First-principles data

With AK13, we obtain for Na$_{2}$Li$_{2}$BaP$_{2}$ (R$\bar{3}$m) a calculated smallest direct gap of 2.873 eV.
With HSE06, we obtain for Zn2N (Pnnm) a volume of 12 Å³ per atom.
With r²SCAN, we obtain for Hg$_{2}$STe (I$\bar{4}$2d) a lowest optical phonon at the zone centre (negative if imaginary) of 16.68 cm⁻¹.
With rMS-RPBEl, we obtain for AlB$_{2}$Sb$_{3}$ (P3m1) a density of states within about 0.2 eV of the Fermi level of 0.071 states/eV per atom.
Calculations on K$_{4}$AgCl$_{5}$ (R$\bar{3}$m) with PBEsol+D3 yield a hole mass (harmonic mean over directions) of 2.054 m_e.
With DD-RSH-CAM, we obtain for YAlI$_{4}$ (C2/m) (lattice parameters set to YGaI$_{4}$ values) a calculated band gap of 1.6 eV.
With r²SCAN, we obtain for CdSb2 (I4122) a volume of 32 Å³ per atom.
With HSE06, we obtain for ZrTi$_{2}$B$_{6}$ (R$\bar{3}$m) an elastic constant C44 of 269.9 GPa, a Poisson's ratio (Hill average) of 0.122, a longitudinal speed of sound in a polycrystal of 10.94 km/s, a transverse speed of sound in a polycrystal of 7.179 km/s and an elastic Debye temperature of 1124 K.
With r2SCANh, we obtain for Pb$_{4}$Se$_{3}$S (Cm) a calculated smallest direct gap of 1.714 eV.
Calculations on TaZn$_{3}$ (P$\bar{6}$m2) with HSE06 yield a density of states within about 0.2 eV of the Fermi level of 0.395 states/eV per atom and a mean Fermi velocity of 6.280 10⁵ m/s.
Calculations on Cd$_{2}$Hg$_{3}$SSe$_{4}$ (R3m) with r²SCAN yield an energy of formation of -0.5 eV per atom.
With GGA-PBEsol, we obtain for Au$_{4}$SnSiBi$_{4}$ (Pm) a volume of 25 Å³ per atom.
Calculations on Pd$_{2}$InAl$_{2}$ (C2/m) with r2SCAN+rVV10 yield a calculated band gap of 0.0 eV.
With GGA-PBEsol, we obtain for CaHgI2 (R-3m) (+1.5% biaxial strain in the (11-20) plane) an energy relative to the unstrained cell of 0.926 meV/atom and a mean in-plane stress, positive in tension of 0.239 GPa.
With r²SCAN, we obtain for ZrPtAl (P6$_{3}$/mmc) a lowest optical phonon at the zone centre (negative if imaginary) of 35.68 cm⁻¹.
With mTASK, we obtain for AuAlS$_{2}$ (Pccm) a mean electron mass of 0.36 electron masses.
With GGA-PBEsol, we obtain for YPd$_{6}$Sb (P4/mmm) an energy of formation of -0.6 eV per atom.
With HSE06, we obtain for BaCaAu$_{2}$ (P4/mmm) a density of states within about 0.2 eV of the Fermi level of 0.535 states/eV per atom.
With AM05, we obtain for hcp Sn (P63/mmc) a volume of 27 Å³ per atom. As measured, Sn (I41/amd) has a volume of 27.06 Å³/atom (298 K, diffraction).
With EAM (force field), we obtain for TiPdAl (P6$_{3}$/mmc) a shear modulus (Hill average) of 25.81 GPa, a Young's modulus (Hill average) of 70.85 GPa, an elastic constant C11 of 142.4 GPa, an elastic constant C12 of 80.08 GPa, an elastic constant C13 of 51.52 GPa and an elastic constant C33 of 182.3 GPa.
Calculations on LuTaP$_{2}$ (P6$_{3}$/mmc) with r²SCAN (remark: without LO-TO splitting) yield a top optical phonon of 386 cm⁻¹.
Calculations on zirconium monotelluride (P$\bar{6}$m2) (uniaxial strain ∥ [11$\bar{2}$0]: -0.75%) with r²SCAN yield a volume of 24 Å³ per atom. Experiment gives unstrained ZrTe (P-6m2) a volume of 23.63 Å³/atom (diffraction).
Calculations on TaVPt$_{6}$ (Cmmm) (biaxially strained by +2.4% in the (001) plane) with HSE12s yield a density of states within about 0.2 eV of the Fermi level of 0.440 states/eV per atom, a spin polarisation near the Fermi level of 14.79 %, a largest spin moment on one atom of 1.924 μB, an energy relative to the unstrained cell of 56.78 meV/atom and a mean in-plane stress, positive in tension of 10.66 GPa.
Calculations on Zn$_{3}$As$_{2}$O$_{8}$ (P$\bar{1}$) with MACE-MPA-0 (machine-learned potential) yield a volume of 13 Å³ per atom. When Zn3As2O8 (P21/c) is measured, the volume is 11.87 Å³/atom (diffraction).